{"compound": "rock-salt MgS", "space_group": "Fm-3m", "system": "(001) surface, 15.7 Å film", "method": "DFT-LDA", "remark": "doubtful: it includes the strain energy of another functional's geometry", "surface energy σ [J/m²]": 0.60}
{"compound": "GdFeO3-type barium zirconium sulfide(100) slab", "system": "7.1 Å thick", "lab value": "bulk BaZrS3 (Pnma): band gap 1.92 eV (single crystal, 295 K, band-to-band photoluminescence)", "method": "HSE06@PBE", "computed Eg (direct) [eV]": 2.769}
{"compound": "BiSbSe3", "space_group": "R3m, #160", "system": "freestanding sheet, N = 3 layers", "method": "DFT-LDA", "computed VBM–CBM gap [eV]": 0.26}
{"compound": "Pb7S6Se", "space_group": "R-3m", "method": "r2SCAN meta-GGA", "formation enthalpy [eV per atom]": -0.68}
{"compound": "rock-salt zirconium nitride(001) slab", "space_group": "Fm-3m, #225", "system": "6.9 Å thick", "lab value": "ZrN (Fm-3m): work function 3.9 eV", "method": "DFT (PBE)", "vacuum work function [eV]": 2.21}
{"compound": "MgZnHfSnO6", "space_group": "R3, #146", "method": "WC", "remark": "doubtful: it includes the strain energy of another functional's geometry", "mixing energy relative to Zn2HfSnO6 and Mg2HfSnO6 in the R3 structure [meV per atom]": 1.275}
{"compound": "AuCuBi(100) slab", "space_group": "P4/nmm, #129", "system": "10.5 Å thick", "method": "DFT-LDA", "DOS near EF (about ±0.2 eV) [states/eV per atom]": 0.368}
{"compound": "Sn5Si3", "space_group": "P-43m, #215", "method": "PBE0", "computed VBM–CBM gap [eV]": 0.88}
{"compound": "tetragonal Fe2B", "space_group": "I4/mcm", "system": "(101) surface, 4.8 Å film", "lab value": "Fe2B (I4/mcm): work function 3.3 eV", "method": "DFT-LDA", "vacuum work function [eV]": 4.32}
{"compound": "PtPdSi2", "space_group": "Pmc21, #26", "method": "r²SCAN+SOC", "average volume per atom [A^3/atom]": 14.9}
{"compound": "NaAg2CuI4", "space_group": "P-42m, #111", "method": "PET-MAD-S 1.6 (machine-learned potential)", "bulk elastic modulus [GPa]": 25}
{"compound": "ThCr2Si2-type LaPd2As2(100) slab", "system": "10.6 Å thick", "method": "DFT-LDA", "surface energy σ [J/m²]": 1.29}